Compound; Space group; Case; Functional; Remark; Result; measured
ZnHOF; R3m; started as Cm; DFT-r2SCAN; -; "density 4.166 g/cm^3; mean nearest-neighbor separation 1.415 Å; lattice parameter a 3.147 Å; c lattice constant 14.13 Å; shortest interatomic distance involving Zn 2.010 Å"; -
tetragonal InCd₂AgS₄; I4̄2m; (001)-plane biaxial strain: -4.5%; PET-OMat-S (machine-learned potential); without LO-TO splitting; highest-frequency Γ mode without LO–TO splitting 303 1/cm; -
orthorhombic Ru₅CoWTa; Immm; -; DFT-r2SCAN; -; enthalpy of formation -0.1 eV/atom; -
tetragonal Pb₄CGe₃; P4̄m2; -; DFT-r2SCAN; -; "lattice parameter a 4.292 Å; c lattice constant 12.31 Å; density 7.752 g/cm^3; mean nearest-neighbor separation 2.607 Å; minimum first-shell coordination distance d_min of C 2.449 Å; first-shell C bond distance (max.) 2.449 Å"; -
rhombohedral PbHfO₃ (lead hafnium oxide); R3m; -; DFT-HSE06; -; mean atomic volume 14 Å^3/atom; PbHfO3 (Pbam): volume 13.97 Å³/atom (diffraction)
tetragonal PbCdNa₂O₄; I4̄2m; -; DFT-r2SCAN; -; frequency of the highest optical mode at Γ in the computed cell 564.4 1/cm; -
tetragonal Pt₅IrNb₂; I4/mmm; uniaxial strain ε = -3% along [100]; HSE12s; -; "density of states within about 0.2 eV of the Fermi energy 0.673 states/eV per atom; strain-induced change in total energy 16.47 meV atom⁻¹; longitudinal stress in uniaxial tension (+) or compression (−) -12.77 GPa"; -
rhombohedral In₄PAsSb₂; R3m; -; DFT-PBEsol; -; bulk modulus K 50 GPa; -
LuZr4; I4/m; -; DFT-r2SCAN; -; "density of states within about 0.2 eV of the Fermi energy 1.453 states/eV per atom; direction-averaged ω_p 4.486 eV; ħω_p,ab 4.503 eV; Drude plasma energy ħω_p along the c axis 4.452 eV; direction-averaged ρλ 9.335 10⁻¹⁶ Ω m²; in-plane ρλ product 9.424 10⁻¹⁶ Ω m²"; -
tetragonal AgMgRbTe₂; I4̄m2; -; DFT (LDA); -; average electron effective mass 0.15 m_e; -
tetragonal Al₄Ti₂Hf; I4/mmm; -; DFT-HSE06; -; calculated energy gap 0.0 eV; -
cubic HfO₂ (hafnium dioxide); Pa3̄; -; DFT-r2SCAN; -; frequency of the highest optical mode at Γ in the computed cell 698.4 1/cm; -
monoclinic GaCsSe₂; C2/c; 1 GPa; DFT-PBEsol; -; mean atomic volume 31 Å^3/atom; -
PbSnS3; C2/m; -; vdW-DF-cx; -; enthalpy of formation -0.6 eV/atom; -
monoclinic Hf₂GeS₄Se₂; Cm; -; r²SCAN+D3(BJ); -; mean atomic volume 23 Å^3/atom; -
monoclinic Cd₂Si₂PSbAs₂; C2; -; DFT-r2SCAN; -; enthalpy of formation -0.2 eV/atom; -
cubic GaRhFeZr; F4̄3m; 12 GPa; DFT-r2SCAN; -; mean atomic volume 14 Å^3/atom; -
tetragonal KMg₄SbBi₂; P4/mmm; -; DFT-r2SCAN; -; reciprocal of the direction-averaged inverse hole effective mass 0.406 m_e; -
trigonal Ag₂LaSrAs₂; P3̄m1; -; DFT-HSE06; -; lowest ω_opt(Γ) (< 0 if imaginary) 74.44 1/cm; -
WO3; Pbcn; +1% uniaxial strain along [100]; DFT-HSE06; -; mean atomic volume 14 Å^3/atom; unstrained WO3 (P21/c): volume 13.24 Å³/atom (diffraction)
cubic NiPd₇; Fm3̄m; -; EAM (force field); -; "longitudinal sound velocity v_l (polycrystalline) 4.748 km/s; transverse wave speed c_T in a polycrystalline solid 2.123 km/s; θ_D from the mean sound velocity 293.3 K"; -
monoclinic InCr₂Sc₆S₃; C2/m; -; DFT (LDA); "not the ground state; doubtful: it includes the strain energy of another functional's geometry"; enthalpy of formation -0.8 eV/atom; -
β-lead(IV) oxide; P4₂/mnm; (100)-plane biaxial strain: -1.2%; DFT-PBEsol; -; "strain-induced change in total energy 1.229 meV atom⁻¹; mean biaxial stress (tension positive) -1.260 GPa"; -
monoclinic Zn₂CdTe₃; Cc; +1.5% biaxial (001) strain at constant perpendicular cell length; DD-RSH-CAM; -; calculated energy gap 2.1 eV; -